First-principles data

the potassium zinc hydride K3ZnH5 (I4/mcm, tetragonal) was studied in r2SCAN, where its volume equals 17 Å³/atom. Experimentally, it has a volume of 17.83 Å³/atom (diffraction).
NbAl4 (P4/nmm) (compare: mixture) was studied in LDA, where its volume in LDA equals 15.46 Å³ per atom and its formation energy in LDA equals -0.320 eV per atom.